DFT results

MnPt5 [Cmmm], -2% biaxial strain in the (010) plane by GGA-PBEsol => magnetic moment 0.75 μB per atom
Mg3Zr2 [R-3m], +3% biaxial strain in the (0001) plane by GGA-PBEsol => density of states within about 0.2 eV of the Fermi level 0.689 states/eV per atom, energy relative to the unstrained cell 13.67 meV/atom, mean in-plane stress, positive in tension 3.291 GPa
SrO2 (strontium peroxide) [Immm], +2% uniaxial strain along [100] by HSE06 hybrid DFT => volume 15.4 Å³ per atom; vs measured: unstrained SrO2 (I4/mmm): volume = 13.76 Å³/atom (diffraction)
δ′-dititanium nitride, +2% biaxial strain in the (001) plane, other dimensions held by AM05 => density of states within about 0.2 eV of the Fermi level 0.456 states/eV per atom